First-principles data

Q: What does BEEF-vdW give for PtNiNb5Ti in Pmm2, no. 25?
A: The density of states within about 0.2 eV of the Fermi level is 0.836 states/eV per atom.

Task: estimate the OFR2 result for CsCl-type PdMn (-2.4% (001) biaxial strain) (remark: not the ground state; doubtful).
Answer: energy relative to the unstrained cell -7.462 meV/atom

Task: estimate the MACE-MPA-0 (machine-learned potential) result for W8Nb in I4/mmm, no. 139.
Answer: elastic constant C44 128.5 GPa, Poisson's ratio (Hill average) 0.320, longitudinal speed of sound in a polycrystal 5.530 km/s, transverse speed of sound in a polycrystal 2.848 km/s and elastic Debye temperature 374.8 K

Q: What does r²SCAN give for FeAcLiH6 in P3m1, no. 156?
A: The volume is 9.9 Å³/atom.

Q: What does HISS give for a sheet of WMoS3Se (-1% uniaxial strain in its plane, at right angles to a shortest lattice vector)?
A: The computed band gap is 2.28 eV.

Task: estimate the HSE06 result for GaCuMg2Se4 in I-4, no. 82 (6 GPa).
Answer: volume 22.2 Å³/atom

Task: estimate the r²SCAN result for Sr2CrNbO6 in C2/m (spins alternating (001) planes).
Answer: net moment 0.00 μB/atom

Q: What does r²SCAN give for KNbO3 in Amm2 (at 2.5 GPa)?
A: The computed smallest direct gap is 3.255 eV.

Q: What does PET-MAD-S 1.6 (machine-learned potential) give for Au3Cu in Pm-3m?
A: The volume is 16.3 Å³/atom.
In experiments on it, the volume is 17.07 Å³/atom (diffraction).

Task: estimate the PBEsol result for CrLiS2 in P-3m1, no. 164 (remark: not the ground state).
Answer: computed band gap 0.42 eV

Task: estimate the HSE06 result for TiWIrCu in Pm (remark: doubtful: it includes the strain energy of another functional's geometry).
Answer: energy of formation -0.17 eV/atom

Q: What does HSE03 give for PbPd2 in P6_3/mmc, no. 194?
A: The density of states within about 0.2 eV of the Fermi level is 0.395 states/eV per atom.